| formula | symmetry | case | theory | remark | result | experiment |
|---|---|---|---|---|---|---|
| cubic perovskite barium metatitanate | - | - | DFT (LDA) | - | formation energy -3.5 eV per atom | BaTiO3 (P4mm): formation enthalpy = -1659.8 kJ/mol (298 K) |
| Au4NF | P-43m | - | PW91 | without LO-TO splitting | highest zone-center phonon frequency 624 cm⁻¹ | - |
| TaNb3C4 | P-6m2 | - | DFT-PBEsol | - | density of states within about 0.2 eV of the Fermi level 0.484 states/eV per atom | - |
| Cu (copper) | Fm-3m | - | DFT-r2SCAN | - | volume 12 Å³ per atom | volume = 11.58 Å³/atom (diffraction) |
| In3Ga2As5 | R3m | +1.6% biaxial strain in the (11-20) plane | DFT-PBEsol | - | volume 27 Å³ per atom | - |
| Cu4GaAl7 | R3m | - | MACE-MPA-0 (machine-learned potential) | - | elastic constant C44 44.71 GPa | - |
| SiGe5N8 | I-4 | - | PBE0 | - | calculated band gap 4.4 eV | - |
| NaSn2As2 | R-3m | - | rev-vdW-DF2 | - | resistivity times mean free path, ρλ (along c) 48.92 10⁻¹⁶ Ω m² | - |
| CoNi2Sn6 | I4/mmm | - | PET-OMat-S (machine-learned potential) | - | shear modulus (Hill average) 28.92 GPa; Young's modulus (Hill average) 77.32 GPa; elastic constant C11 116.2 GPa; elastic constant C12 71.37 GPa; elastic constant C13 49.79 GPa; elastic constant C33 136.0 GPa | - |
| Hf3GeO8 | R-3 | - | DFT-PBEsol | - | volume 11 Å³ per atom | - |
| EuGeN2 | P3m1 | +2% biaxial strain in the (0001) plane | DFT-PBEsol | - | lattice constant a 3.542 Å; lattice constant c 5.754 Å; density 6.708 g/cm³; mean distance to the nearest neighbour 1.997 Å; shortest distance from Eu to its first shell of neighbours 2.260 Å; longest distance from Eu to its first shell of neighbours 2.470 Å | - |
| AuGaOS | P3m1 | on the lattice of AgGaOS | DFT-PBEsol | - | density of states within about 0.2 eV of the Fermi level 0.483 states/eV per atom | - |